Compound  Symmetry  Functional  Remark  Formation energy per atom [eV per atom]  experimental value
CdNbNi2  P4/mmm  BEEF-vdW  -  -0.1  -
orthorhombic SrHfSi2O7  #63  vdW-DF-cx  doubtful: it includes the strain energy of another functional's geometry  -3.2  -
trigonal InGa3N3Sb  #156  r2SCAN+SOC  -  -0.1  -
tetragonal Rh2CuAl4  #123  PET-MAD-S 1.6 (machine-learned potential)  -  -0.7  -
Ti2NbPt  Fm-3m  r2SCAN  -  -0.6  -
monoclinic CsGeFBr2  #11  r2SCAN  -  -1.8  -
TaNbRu4Pt2  I4/mmm  LDA  doubtful: it includes the strain energy of another functional's geometry  -0.4  -
rhombohedral SnZn4SSe4  #160  r2SCAN  -  -0.7  -
hexagonal SrAuAg  #187  HSE06  doubtful: it includes the strain energy of another functional's geometry  -0.5  -
orthorhombic Ag2HgSnS2Se2  #42  MACE-MPA-0+D3(BJ) (machine-learned potential)  -  -0.2  -
monoclinic ordered MgZr0.5Ti0.5O3  #12  SevenNet-l3i5 (machine-learned potential)  -  -2.9  -
monoclinic CsMg2Cl5  #5  HSE06  -  -2.0  -
monoclinic ordered Ba0.5Sr1.5Ag2Se3  #8  N12  -  -1.1  -
Cu2Sb  P63/mmc  HSE06  doubtful: it includes the strain energy of another functional's geometry  0.1  Cu2Sb (P4/nmm): formation enthalpy = -12 kJ/mol (thermochemical compilation)
BeAl2Te3Se  P1  rSCAN  doubtful: it includes the strain energy of another functional's geometry  -0.6  -
Sc2InY2N5  C2/m  PET-OMAD-S (machine-learned potential)  -  -1.5  -
monoclinic ordered Mg0.5Cd0.5S0.25Te0.75  #8  PET-OMAD-S (machine-learned potential)  -  -0.7  -
tetragonal Sc3Pd2Ag  #123  LDA  -  -0.7  -
monoclinic ordered HgS0.25Se0.75  #6  HSE06  -  -0.3  -
orthorhombic RbKLiTiOF5  #44  SCAN  doubtful: it includes the strain energy of another functional's geometry  -3.3  -
monoclinic Hf2ZrSe4S2  #8  optB88-vdW  doubtful: it includes the strain energy of another functional's geometry  -1.4  -
orthorhombic SiCN2  #31  RPA@r2SCAN  -  0.0  -
BaAg2Sn3  P6/mmm  vdW-DF3-opt1  -  -0.3  -
tetragonal cadmium aluminate  #111  PBEsol  -  -2.4  CdAl2O4 (cubic): formation enthalpy = -2.8382 eV/atom (298 K)
monoclinic ordered Mg0.5Cd0.5Te0.25S0.75  #8  PBEsol  -  -0.9  -
monoclinic ordered Sc0.4In0.2Ga0.4N  #12  r2SCAN  -  -0.9  -
hexagonal SrZn2Ag3  #191  WC  doubtful: it includes the strain energy of another functional's geometry  -0.2  -
tetragonal W2MoB2  #127  HSE06  -  -0.3  -
FrGaS2  C2/c  PET-MAD-S 1.6+D3(BJ) (machine-learned potential)  -  -1.3  -
cubic HfAuCuIn  #216  MS1  -  -0.4  -
tetragonal Fe2Co2PtNi  #123  PBEsol  -  0.0  -
orthorhombic chromium tetraboride  #58  r2SCAN  -  -0.3  -